| Crystal | Symmetry | System | Theory | Remark | Result | measured |
|---|---|---|---|---|---|---|
| BiInSe<sub>3</sub> | Ama2, no. 40 | (010) surface | band alignment in G0W0 (on r²SCAN's bands) | - | ionisation energy by G0W0 6.68 eV; electron affinity by G0W0 at the most stable face 4.73 eV | - |
| TmBiO<sub>3</sub> | R3c, no. 161 | - | r²SCAN | - | electronic permittivity by r2SCAN 4.93 | - |
| Ta<sub>2</sub>S<sub>3</sub> | P2<sub>1</sub>/m, no. 11 | (10-1) surface | r²SCAN | - | adsorption energy of whole H2O in r2SCAN -0.81 eV | - |
| Ti₂KAs₂O | P4/mmm | non-spin-polarized | r²SCAN | - | density 4.15 g/cm³; cohesive energy 4.67 eV/atom; states at Fermi level 0.735 per eV per atom | - |
| Lu7Y8MnO16(O2)8 | P1 | (01-1) surface | r²SCAN | may be polar | surface energy 1.21 J/m2 | - |
| Ba<sub>3</sub>In<sub>4</sub>O<sub>9</sub> | R32, no. 155 | - | r²SCAN (on a learned potential's structures, which DFT didn't relax again where its forces were small, with any size correction from that potential's own relaxations) | here with no correction for the supercell's size | migration barrier for interstitial H in all three directions 0.617 eV | - |
| ordered As<sub>2</sub>Se<sub>0.75</sub>S<sub>2.25</sub> | P-1, no. 2 | (01-1) surface | DD-RSH-CAM, as a correction to r²SCAN+rVV10 | - | ionisation energy by DD-RSH-CAM 6.15 eV; electron affinity by DD-RSH-CAM 4.65 eV | - |
| Ba<sub>4</sub>ZnO | Cmcm, no. 63 | (100) surface | r²SCAN | on (100), next to Ba | barrier to splitting adsorbed H2 in r2SCAN 0.18 eV; barrier to splitting gaseous H2 in r2SCAN 0.09 eV; energy of H2's fragments side by side in r2SCAN -1.43 eV; transition-state energy for splitting H2 in r2SCAN 0.09 eV | - |
| CuCd<sub>2</sub>(PO<sub>4</sub>)<sub>2</sub> | P2<sub>1</sub>/c, no. 14 | - | r²SCAN+U | - | energy of formation -2.01 eV/atom | - |
| Cu2MoBr6 | C2/m | (001) surface | r²SCAN+rVV10 | - | work function 5.73 eV | - |
| T′-La<sub>4</sub>Ni<sub>3</sub>O<sub>8</sub> | - | - | r²SCAN+U | - | bulk modulus 142 GPa | bulk modulus 134 GPa (synchrotron powder XRD in a diamond anvil cell) |
| Ba<sub>3</sub>SrTi<sub>4</sub>O<sub>12</sub> | I4mm, no. 107 | - | r²SCAN | - | net moment 0.00 μB/atom | - |